First-principles data

LaRh2Si2 (I4/mmm)
functional: DFT (r2SCAN)
density: 7.55 g/cc
E<sub>compound</sub> − E<sub>competing</sub> phases: -61 meV/atom
energy of cohesion: 5.96 eV/atom
density of states at the Fermi energy: 0.50 per eV per atom

cubic OsSc<sub>2</sub>Tl(100) (No. 225)
functional: r2SCAN+rVV10
surface energy σ: 1.39 J/m^2

trigonal COSeTh<sub>2</sub> (No. 156)
functional: r2SCAN+rVV10
net spin moment: 0.00 Bohr magnetons per atom

Si: silicon with 1 O and 2 H added, and 1 Si removed, structure 70c3cf
functional: our DFT code (PBEsol)
energy difference ΔE with respect to the starting configuration: -0.93 eV

tetragonal GeNiPr(001) (No. 129), spin polarization neglected
functional: DFT (r2SCAN)
surface energy σ: 0.53 J/m^2

rhombohedral S<sub>2</sub>Sn(0001) (No. 166)
functional: r2SCAN+rVV10
electron affinity at the semilocal level: 5.28 eV
semi-local DFT ionization potential (IP): 6.85 eV
experimental value: S2Sn (P-3m1): electron affinity 4.2 eV, ionisation energy 6.54 eV

Li7Sr2CuN4 (Imm2)
functional: DFT (r2SCAN)
computed bandgap energy: 0.60 eV

TiPt2Al7 (I4/mmm)
functional: DFT (r2SCAN)
net spin moment: 0.00 Bohr magnetons per atom

trigonal AlCaGeH (No. 156)
functional: r2SCAN+rVV10
density: 3.33 g/cc
E<sub>compound</sub> − E<sub>competing</sub> phases: -1 meV/atom
energy of cohesion: 3.65 eV/atom

cubic CsMnO<sub>4</sub> (No. 216)
functional: DFT (r2SCAN)
volume: 20.7 Å³ per atom
experimental value: CsMnO4 (Pnma): volume 19.32 Å³/atom (diffraction)

Cu5Ga (P-62m)
functional: DFT (r2SCAN)
volume: 11.8 Å³ per atom

monoclinic Br<sub>6</sub>LuRb<sub>3</sub> (No. 14)
functional: r2SCAN+rVV10
net spin moment: 0.00 Bohr magnetons per atom

rhombohedral FISr (No. 166)
functional: DD-r2SCANH with spin-orbit coupling
computed bandgap energy: 5.21 eV

trigonal GaMo<sub>2</sub>O<sub>8</sub>Rb (No. 164)
functional: DFT (r2SCAN)
computed bandgap energy: 4.48 eV

orthorhombic Al<sub>2</sub>F<sub>7</sub>Na (No. 74)
functional: DFT (r2SCAN)
volume: 12.0 Å³ per atom

triclinic As<sub>2</sub>CaF<sub>13</sub>Ta (No. 1)
functional: DFT (r2SCAN)
computed bandgap energy: 4.20 eV

trigonal CaF<sub>6</sub>Sn<sub>2</sub> (No. 143)
functional: r2SCAN+rVV10
volume: 17.0 Å³ per atom
experimental value: CaF6Sn2 (P-1): volume 16.73 Å³/atom (diffraction)

MoSe<sub>2</sub>:Nb (N_Nb = 10^20.7 cm⁻³, T<sub>growth</sub> = 900 °C, anion share = 0.65)
functional: VASP (PBEsol)
log10 of the hole concentration in cm⁻³: 20.70
decimal logarithm of the solubility in atoms per cubic centimetre: 21.04
supersaturation (μ − μ<sub>sat</sub>): -0.224 eV

hexagonal LiPt(0001) (No. 187)
functional: DFT (r2SCAN)
workfunction: 2.63 eV

MgGaCl3 (R-3)
functional: DD-RSH-CAM with spin-orbit coupling
computed bandgap energy: 5.45 eV

CaPdAl2 (Cmcm), (010) surface
functional: RPBE
ΔE<sub>ads</sub> of undissociated N<sub>2</sub> at the RPBE level: -0.17 eV

KNaO (P4/nmm)
functional: DFT (r2SCAN)
net spin moment: 0.00 Bohr magnetons per atom

TaON (P213), (201) surface
functional: DFT (r2SCAN)
ionization energy: 6.40 eV

tetragonal BaCu<sub>2</sub>LaO<sub>6</sub> (No. 123)
functional: DFT (r2SCAN)
formation energy from the elements: -1.90 eV/atom